Calculated properties

When Cr2Sc2Ca3As2O5 [#139] is calculated with SevenNet-l3i5 (machine-learned potential), the average volume per atom is 16 Å3/atom. Experimentally, unstrained AlTi3 (P63/mmc) has a volume of 16.72 Å³/atom (300 K, diffraction). When AlTi3 [#194] (+2.4% equibiaxial strain in (10-10)) is calculated with r²SCAN, the average volume per atom is 17 Å3/atom.